With DFT (LDA), we obtain for CdCs2O6SSe (space group R3m) (external pressure of 1.5 GPa) a computed band gap of 3.14 eV.
Calculations on CN3Nb4 (space group P-3m1) (-1.6% equibiaxial strain in (11-20)) with PET-MAD-S 1.6 (machine-learned potential) yield an energy relative to the unstrained cell of 10.19 meV/atom and a mean in-plane stress, positive in tension of -9.547 GPa.
Calculations on a two-dimensional crystal of InSScTe2 (in-plane ε_xx = ε_yy = -2%) with LAK (remark: doubtful) yield an ionization energy of 5.06 eV.
With DFT-PBEsol, we obtain for intermetallic Co3Ag (space group Pmmm) (-1.5% equibiaxial strain in (001)) (remark: doubtful) an energy relative to the unstrained cell of 4.524 meV/atom.
Calculations on C15 CaPt2 (space group Fd-3m) (external pressure of 1.5 GPa) with LDA (VWN) yield a density of states within about 0.2 eV of the Fermi level of 0.710 states/eV per atom.
With DFT-PBEsol, we obtain for FePd (space group Pm-3m) (remark: not the ground state) a net magnetic moment of 1.70 μB/atom. In the lab, FePd (disordered fcc, Fm-3m) shows a saturation moment per atom of 1.5 μB (298 K, atomically disordered).
With DFT (r2SCAN), we obtain for HfZrO4 (space group R-3m) an energy relative to the I41/a structure of 30.86 meV/atom.
With DFT-PBE, we obtain for AlCoGeRu (space group P4mm) a net magnetic moment of 0.10 μB/atom.
With GFN1-xTB (tight binding), we obtain for Hf2Ti5N7 (space group Immm) (-3.6% biaxial strain in the (001) plane, other dimensions held) an energy relative to the unstrained cell of 41.68 meV/atom and a mean in-plane stress, positive in tension of -23.20 GPa.
Calculations on CaHgP (space group P-62m) with DFT-PBEsol yield a density of states within about 0.2 eV of the Fermi level of 0.382 states/eV per atom.
With DFT-PBEsol, we obtain for AuCu2 (space group I4/mmm) (-1% uniaxial strain along [110]) a volume of 13.2 Å³/atom.
Calculations on a two-dimensional crystal of barium tin oxide (BaSn3O4) (lattice fixed to that of PbSn3O4) with DFT-PBEsol (remark: doubtful) yield an electron affinity of 3.70 eV.
With DFT-PBE, we obtain for Hf3NbTi2C6 (space group C2/m) (+0.5% biaxial strain in the (001) plane) a longest distance from Ti to its first shell of neighbours of 2.247 Å and a strain normal to the (001) plane of -0.267 %.
Calculations on a two-dimensional crystal of ordered ReSe1.5S0.5 (in-plane ε_xx = ε_yy = +1.5%) with DFT-PBE (remark: doubtful) yield an ionization energy of 5.35 eV.
With MACE-MPA-0 (machine-learned potential), we obtain for ordered PtGe0.5Si0.5 (space group Pmc2_1) a formation energy of -0.58 eV/atom.
With MACE-MPA-0 (machine-learned potential), we obtain for BaO6SnTiZr (space group F-43m) (remark: without LO-TO splitting) a highest zone-center phonon frequency of 773 cm-1.
Calculations on intermetallic NbW2Mo (space group Pm) with DFT-PBE (remark: doubtful: it includes the strain energy of another functional's geometry) yield an energy relative to the P2/m order of 0.637 meV/atom.
With revTPSS, we obtain for BaCa7Zn4S12 (space group Pm) a computed band gap of 2.36 eV.
Calculations on stishovite (silica) (uniaxial strain ∥ [110]: +2.4%) with DFT-PBE yield a static dielectric constant of 13.5. Measurements on unstrained SiO2 (amorphous, silica glass) find a static permittivity of 3.8 (298 K).
Calculations on ordered GaTe0.25Se0.75 (space group P3m1) (uniaxial strain ∥ [11-20]: -1.2%) with PBE+D3(BJ) yield an energy relative to the unstrained cell of 1.025 meV/atom and a uniaxial stress, positive in tension of -0.990 GPa.
Calculations on NaNbO3 (sodium niobate) (space group R3c) (uniaxial strain ∥ [0001]: -0.75%) with vdW-DF2 yield a volume of 12.8 Å³/atom. In experiments on unstrained NaNbO3 (R3c), the volume is 11.93 Å³/atom (84 K, diffraction).
With HSE06@PBE, we obtain for SrBiO3 (space group P21/c) (+3% biaxial strain in the (001) plane) a computed smallest direct gap of 1.719 eV.
Calculations on GeSiO4 (space group P21) (+0.75% biaxial strain in the (001) plane) with PET-MAD-S 1.6 (machine-learned potential) yield an energy relative to the unstrained cell of 0.270 meV/atom and a mean in-plane stress, positive in tension of 0.383 GPa.
With DFT-PBEsol, we obtain for a sheet of MgTiO3 a mean electron effective mass of 1.78 m_e.